{"formula": "NaAu4Hg", "sg": "F-43m", "xc": "isotropic Eliashberg theory in r2SCAN", "superconducting critical temperature Tc (isotropic Migdal–Eliashberg, r2SCAN) [K]": 0.4}
{"formula": "tetragonal NiYAsO", "sg": "P4/nmm", "xc": "isotropic Eliashberg theory in r2SCAN", "superconducting critical temperature Tc (isotropic Migdal–Eliashberg, r2SCAN) [K]": 2.1}
{"formula": "Cu3Tl2In2Ga8", "sg": "I4/mmm", "xc": "isotropic Eliashberg theory in r2SCAN", "superconducting critical temperature Tc (isotropic Migdal–Eliashberg, r2SCAN) [K]": 3.2}
{"formula": "cubic AlNb12Ge2Sb", "sg": "Fm-3", "xc": "isotropic Eliashberg theory in r2SCAN", "superconducting critical temperature Tc (isotropic Migdal–Eliashberg, r2SCAN) [K]": 24.3}
{"formula": "tetragonal PdMgH", "sg": "P4/mmm", "xc": "isotropic Eliashberg theory in r2SCAN", "superconducting critical temperature Tc (isotropic Migdal–Eliashberg, r2SCAN) [K]": 1.1}
{"formula": "cubic AlNb12SiSb2", "sg": "Fm-3", "xc": "isotropic Eliashberg theory in r2SCAN", "superconducting critical temperature Tc (isotropic Migdal–Eliashberg, r2SCAN) [K]": 16.5}
{"formula": "hexagonal Cd2La", "sg": "P6/mmm", "xc": "isotropic Eliashberg theory in r2SCAN", "superconducting critical temperature Tc (isotropic Migdal–Eliashberg, r2SCAN) [K]": 3.8}
{"formula": "trigonal AlGaY3Si4", "sg": "P3m1", "xc": "isotropic Eliashberg theory in r2SCAN", "superconducting critical temperature Tc (isotropic Migdal–Eliashberg, r2SCAN) [K]": 4.7}
{"formula": "cubic SrRa3", "sg": "Pm-3m", "xc": "isotropic Eliashberg theory in r2SCAN", "superconducting critical temperature Tc (isotropic Migdal–Eliashberg, r2SCAN) [K]": 0.0}
{"formula": "hexagonal CdMgLa", "sg": "P-6m2", "xc": "isotropic Eliashberg theory in r2SCAN", "superconducting critical temperature Tc (isotropic Migdal–Eliashberg, r2SCAN) [K]": 3.4}
{"formula": "trigonal Cu2CaNaP2", "sg": "P-3m1", "xc": "isotropic Eliashberg theory in r2SCAN", "superconducting critical temperature Tc (isotropic Migdal–Eliashberg, r2SCAN) [K]": 0.0}
{"formula": "CoCuBe2", "sg": "I4/mmm", "xc": "isotropic Eliashberg theory in r2SCAN", "superconducting critical temperature Tc (isotropic Migdal–Eliashberg, r2SCAN) [K]": 0.0}
{"formula": "cubic GaPd2Si", "sg": "Fm-3m", "xc": "isotropic Eliashberg theory in r2SCAN", "superconducting critical temperature Tc (isotropic Migdal–Eliashberg, r2SCAN) [K]": 5.1}
{"formula": "cubic AlZnLi2", "sg": "F-43m", "xc": "isotropic Eliashberg theory in r2SCAN", "superconducting critical temperature Tc (isotropic Migdal–Eliashberg, r2SCAN) [K]": 0.0}
{"formula": "tetragonal Ca2C", "sg": "P4/mmm", "xc": "isotropic Eliashberg theory in r2SCAN", "superconducting critical temperature Tc (isotropic Migdal–Eliashberg, r2SCAN) [K]": 0.0}
{"formula": "trigonal Mo2TiScC4", "sg": "P-3m1", "xc": "isotropic Eliashberg theory in r2SCAN", "superconducting critical temperature Tc (isotropic Migdal–Eliashberg, r2SCAN) [K]": 36.4}
{"formula": "orthorhombic RhLi2H3", "sg": "Immm", "xc": "isotropic Eliashberg theory in r2SCAN", "superconducting critical temperature Tc (isotropic Migdal–Eliashberg, r2SCAN) [K]": 0.7}
{"formula": "RbIr2As2", "sg": "I4/mmm", "xc": "isotropic Eliashberg theory in r2SCAN", "superconducting critical temperature Tc (isotropic Migdal–Eliashberg, r2SCAN) [K]": 0.0}
{"formula": "LaGa2", "sg": "P6/mmm", "xc": "isotropic Eliashberg theory in r2SCAN", "superconducting critical temperature Tc (isotropic Migdal–Eliashberg, r2SCAN) [K]": 2.6}
{"formula": "tetragonal Cu2LiP2", "sg": "I4/mmm", "xc": "isotropic Eliashberg theory in r2SCAN", "superconducting critical temperature Tc (isotropic Migdal–Eliashberg, r2SCAN) [K]": 0.0}
{"formula": "cubic Pb3TlNi4Zr4", "sg": "P-43m", "xc": "isotropic Eliashberg theory in r2SCAN", "superconducting critical temperature Tc (isotropic Migdal–Eliashberg, r2SCAN) [K]": 0.0}
{"formula": "hexagonal PtBaAs", "sg": "P-6m2", "xc": "isotropic Eliashberg theory in r2SCAN", "superconducting critical temperature Tc (isotropic Migdal–Eliashberg, r2SCAN) [K]": 4.4}
{"formula": "LaSi2", "sg": "P6/mmm", "observed": "LaSi2 (I41/amd): superconducting temperature = 2.3 K (from the heat capacity)", "xc": "isotropic Eliashberg theory in r2SCAN", "superconducting critical temperature Tc (isotropic Migdal–Eliashberg, r2SCAN) [K]": 12.7}
{"formula": "rhombohedral Ru2TaTi", "sg": "R-3m", "xc": "isotropic Eliashberg theory in r2SCAN", "superconducting critical temperature Tc (isotropic Migdal–Eliashberg, r2SCAN) [K]": 8.8}
{"formula": "cubic Al7Li", "sg": "Fm-3m", "xc": "isotropic Eliashberg theory in r2SCAN", "superconducting critical temperature Tc (isotropic Migdal–Eliashberg, r2SCAN) [K]": 0.6}
{"formula": "cubic InTlLi2", "sg": "Fm-3m", "xc": "isotropic Eliashberg theory in r2SCAN", "superconducting critical temperature Tc (isotropic Migdal–Eliashberg, r2SCAN) [K]": 2.9}
{"formula": "Zr2Nb2MoAl", "sg": "Ama2", "xc": "isotropic Eliashberg theory in r2SCAN", "superconducting critical temperature Tc (isotropic Migdal–Eliashberg, r2SCAN) [K]": 10.3}
{"formula": "monoclinic Cu2PdNiSr4", "sg": "Pm", "xc": "isotropic Eliashberg theory in r2SCAN", "superconducting critical temperature Tc (isotropic Migdal–Eliashberg, r2SCAN) [K]": 0.0}
{"formula": "rhombohedral Tl2Li5", "sg": "R-3m", "xc": "isotropic Eliashberg theory in r2SCAN", "superconducting critical temperature Tc (isotropic Migdal–Eliashberg, r2SCAN) [K]": 1.3}
{"formula": "Li2PdH3", "sg": "Immm", "xc": "isotropic Eliashberg theory in r2SCAN", "superconducting critical temperature Tc (isotropic Migdal–Eliashberg, r2SCAN) [K]": 15.0}
{"formula": "Hg3Tl", "sg": "Pm-3m", "xc": "isotropic Eliashberg theory in r2SCAN", "superconducting critical temperature Tc (isotropic Migdal–Eliashberg, r2SCAN) [K]": 3.1}
{"formula": "cubic PtTc3Zr4", "sg": "Im-3m", "xc": "isotropic Eliashberg theory in r2SCAN", "superconducting critical temperature Tc (isotropic Migdal–Eliashberg, r2SCAN) [K]": 0.0}